{"compound": "MgZnSSe", "space_group": "P3m1", "method": "PET-OMAD-S (machine-learned potential)", "volume [Å^3/atom]": 22.5}
{"compound": "Pt₄GeV", "space_group": "P6̄m2", "system": "-1.2% biaxial strain in the (0001) plane", "method": "PBEsol", "volume [Å^3/atom]": 14.6}
{"compound": "GeSi₅", "space_group": "P3m1", "method": "rSCAN", "volume [Å^3/atom]": 20.5}
{"compound": "Li₂HOCl", "space_group": "Pnma", "method": "PBE+D3(BJ)", "volume [Å^3/atom]": 14.6}
{"compound": "Ge₅S₃Te₂", "space_group": "I4/mmm", "method": "LDA", "volume [Å^3/atom]": 21.5}
{"compound": "NaNiSe₂", "space_group": "C2/c", "system": "+1% biaxial strain in the (001) plane", "method": "PBE", "volume [Å^3/atom]": 22.7}
{"compound": "In4TeSe2S", "space_group": "P3m1", "method": "PBEsol+D3(BJ)", "volume [Å^3/atom]": 27.9}
{"compound": "CoNiSi4", "space_group": "P4/mmm", "system": "-0.8% uniaxial strain along [100]", "method": "PET-OMAD-S (machine-learned potential)", "volume [Å^3/atom]": 12.6}
{"compound": "SrI₂", "space_group": "Fm3̄m", "method": "r2SCAN", "volume [Å^3/atom]": 43.4, "lab value": "SrI2 (Pbca): volume = 41.18 Å³/atom (diffraction)"}
{"compound": "CuRh₂N₂Cl₂", "space_group": "R3m", "system": "+1.5% biaxial strain in the (11-20) plane", "method": "PBEsol", "volume [Å^3/atom]": 13.9}
{"compound": "Pb₄Sn₂P₂O₁₃", "space_group": "Imm2", "method": "optB88-vdW", "volume [Å^3/atom]": 13.1}
{"compound": "Sr₂TiPbO₆", "space_group": "I4/m", "method": "PBEsol", "volume [Å^3/atom]": 13.4}